HfW3Cl10 (space group No. 12), substitutional sulfur on the chlorine site by the study of a defect (r²SCAN+rVV10, against HSE06's band edges) → defect's formation energy in mid-gap, under the growth that favours it 0.45 eV
MgNi8Zn11Ge4 (space group Imm2) by DFT-HSE06 → theoretical band gap 0.0 eV
thortveitite-type zinc pyrovanadate by DFT-r2SCAN → formation energy -2.2 eV per atom
BaLaAgTe3 (space group No. 63) by r²SCAN+rVV10 → density 6.22 g/cm³, energy above competing phases -35 meV/atom, cohesive energy 4.42 eV/atom
PbZrO3 (space group R3c) by DFT-r2SCAN → density 7.89 g/cm³, energy above competing phases 33 meV/atom, cohesive energy 6.12 eV/atom [expt.: PbZrO3 (Pbam): density = 8.3 g/cm³]
Hf3Nb4N8 (space group No. 194) by DFT-r2SCAN → net magnetic moment 0.0 μB per atom
AgZn2IrO4 (space group No. 164) by DFT-r2SCAN → volume 13 Å³ per atom
ScIn22MoSe30S6 (space group No. 8) by r²SCAN+rVV10 → theoretical band gap 0.4 eV
ZnGa2AlGeN5 (space group No. 1) by r²SCANh → volume 11 Å³ per atom
LaTaO4 (lanthanum orthotantalate) (space group No. 13) by r²SCAN0 → volume 14 Å³ per atom [expt.: LaTaO4 (Cmc21): volume = 13.70 Å³/atom (diffraction)]
CsSc20S22 (space group Pmm2) by DFT-PBEsol → net magnetic moment 0.0 μB per atom
MnAl31O47F (space group No. 1) by DFT-r2SCAN (remark: the magnetic order is undecided) → largest atomic moment 4.01 μB
Ga2AlSe3 (space group No. 162), compare: mixture by DFT-PBEsol → volume in PBEsol 25.21 Å³ per atom, formation energy in PBEsol -0.584 eV per atom
Ti2ReAl (space group Fm-3m), (110) surface, slab: large by DFT-r2SCAN → adsorption energy of Cl by r2SCAN -2.45 eV, adsorption energy of OH by r2SCAN -2.15 eV, adsorption energy of Cl less that of OH by r2SCAN -0.30 eV
Y2BiO2 (space group I4/mmm), (103) surface by DFT-r2SCAN (remark: on (103), next to O and Y) → barrier to splitting gaseous H2 in r2SCAN 0.72 eV, barrier to splitting adsorbed H2 in r2SCAN 0.83 eV, transition-state energy for splitting H2 in r2SCAN 0.72 eV, energy of H2's fragments side by side in r2SCAN 0.37 eV
Na6Mg(SO4)4 (space group No. 1) by r²SCAN+rVV10 → net magnetic moment 0.0 μB per atom
Hf3Zr9O23 (space group No. 1) by DFT-r2SCAN → volume 12 Å³ per atom
Sr4PdSe3 (space group No. 166) by r²SCAN+rVV10 → net magnetic moment 0.0 μB per atom
RbY4TaO9 (space group No. 11) by r²SCAN+rVV10 → theoretical band gap 4.1 eV
Cs3Mo2O8 (space group No. 12) by r²SCAN+U → density 4.23 g/cm³, energy above competing phases 84 meV/atom
Ti2PbB2 (space group No. 187) by DFT-PBEsol → shear modulus 114 GPa, Young's modulus 274 GPa
LaB6 (space group Pm-3m) by DFT-r2SCAN → bulk modulus 181 GPa [expt.: bulk modulus = 164 GPa (CaB6 type)]
K27Li5Si32 (space group R3), no spin by r²SCAN+rVV10 → formation energy -0.2 eV per atom
Ba6CaNi2W3O18 (space group No. 164) by r²SCAN+U → shear modulus 73 GPa, Young's modulus 186 GPa
CrSi2N4 (space group No. 194) by r²SCAN+rVV10 → net magnetic moment 0.0 μB per atom
TiNbN2(10-14) slab (space group No. 166) by DFT-r2SCAN → surface energy 1.3 J/m²
LiAlP4 (space group No. 76) by DFT-r2SCAN → volume 20 Å³ per atom
Ga5AlO9 (space group No. 147) by r²SCAN+rVV10 → net magnetic moment 0.0 μB per atom
As2Se3 (arsenic(III) selenide) (space group No. 18) by r²SCAN+D4 → volume 29 Å³ per atom [expt.: As2Se3 (P21/c): volume = 25.93 Å³/atom (diffraction)]
TlTaF8 (space group No. 15) by r²SCAN+rVV10 → volume 15 Å³ per atom
Tl2SrO2 (space group No. 166) by DFT-HSE06 → theoretical band gap 2.5 eV
CeTh6HfO16 (space group No. 216) by DFT-r2SCAN → bulk modulus 160 GPa